Simulation summary

compound, symmetry, case, method, remark, result, experiment
MgHgGeS4, I-4, "(001) surface, another cut", r²SCAN+rVV10, may be polar, surface formation energy 1.3 J/m2, -
"800 °C-annealed GaN with an AlN content of 15% and strontium doping of 10^15.3 cm⁻³ (growth conditions: 1250 °C, anion share 0.6, 10^−2 bar hydrogen)", -, -, VASP (PBEsol), "hydrogen from H2 or its compound with the anion, whichever gives it the lower chemical potential", acceptor ionization energy 0.565 eV, -
"neutral VV center in 3C-SiC with Sn at the side site under (+2, +2, −2)% strain", -, -, "Our DFT code (PBE, 216 sites)", -, spin-Hamiltonian parameter D 815.4 MHz; ¹³C Fermi contact term at C1 77.9 MHz; anisotropic HFCC b of ¹³C at C1 17.7 MHz, -
ZnSc2S4 thiospinel, -, -, r2SCAN meta-GGA, -, ΔHf -1.8 eV/atom, -
Zn2GeS4, No. 82, -, r²SCAN+rVV10, -, volume 20 Å^3/atom, -
Hg2AsCl2, No. 14, -, r2SCAN meta-GGA, -, ΔHf -0.6 eV/atom, -
"ZnTe grown in a hydrogen ambient (10^−1 bar, 1000 °C, anion share 0.48) with As at a doping level of 10^18.06 cm⁻³ and given a post-growth anneal at 500 °C", -, -, HSE (33% exact exchange) defect and phase energies in mass action, -, supersaturation (μ − μ_sat) -0.705 eV, -
ThSn3N, No. 166, -, DFT (PBE), -, ΔHf -0.6 eV/atom, -
Rb2Sn2O3, R-3m, -, r2SCAN meta-GGA, -, mass density 4.65 g/cm3; E_compound − E_competing phases -62 meV/atom; cohesion energy 3.93 eV/atom, -
Be-doped (10^18.4 cm⁻³) GaAs alloyed with 20% GaP and grown at 1000 °C with an anion share of 0.4, -, -, VASP (PBEsol with hybrid band edges), -, log10 hole carrier concentration (cm-3) 18.40; supersaturation (μ − μ_sat) -0.860 eV, -
Tb2Rh3Sn5, Ibam, -, DFT (PBEsol), 4f moments left out, magnetization M 0.0 Bohr magnetons per atom, -
Pd8Ag2As, No. 123, -, r2SCAN meta-GGA, -, volume 16 Å^3/atom, -
Cs2LiScF6:Cr³⁺ under a pressure of 8 GPa, -, -, "embedded-cluster CASCI(3,5) on r²SCAN orbitals", -, ²E energy 1.940 eV; Stokes shift of the quartet T2 excited state 0.356 eV; emission energy 1.460 eV, -
RhPtSb, No. 62, -, r2SCAN meta-GGA, -, ΔHf -0.3 eV/atom, -
AcIrGaSn2, No. 129, spin-restricted, r2SCAN meta-GGA, -, volume 24 Å^3/atom, -
LaRu3B2, No. 191, -, DFT (PBEsol), -, ΔHf -0.4 eV/atom, -
half-Heusler YNiSb (100) surface, -, spin-restricted, r²SCAN+rVV10, -, surface formation energy 1.5 J/m2, -
AcIr3B2 (20-1) surface, No. 12, -, r2SCAN meta-GGA, -, work function 4.0 eV, -
rock-salt strontium sulphide, No. 225, -, r2SCAN meta-GGA, -, magnetization M 0.0 Bohr magnetons per atom, -
RbLaO2, No. 166, -, HSE06 hybrid DFT, -, theoretical E_gap 4.9 eV, -
Ti2WB6, R-3m, -, r2SCAN meta-GGA, -, mass density 7.47 g/cm3; E_compound − E_competing phases 37 meV/atom; cohesion energy 6.87 eV/atom; N(EF) 0.25 per eV per atom, -
"layer of Al3InAs4 on +1%-strained Al3GaAs2Sb2, starting with the anion plane", -, -, our DFT code (LDA), positive if it keeps its carrier in the second material, valence band offset 0.384 eV; ΔEc 0.189 eV, -
"Si: silicon with 2 C and 1 Ni added, and 1 Si removed, structure 804081", -, -, our DFT code (PBEsol), -, energy referenced to the starting point -0.72 eV, -
barium zinc oxysulfide, No. 186, -, r2SCAN meta-GGA, -, volume 21 Å^3/atom, "BaZnOS (Cmcm): volume = 19.47 Å³/atom (240 K, diffraction)"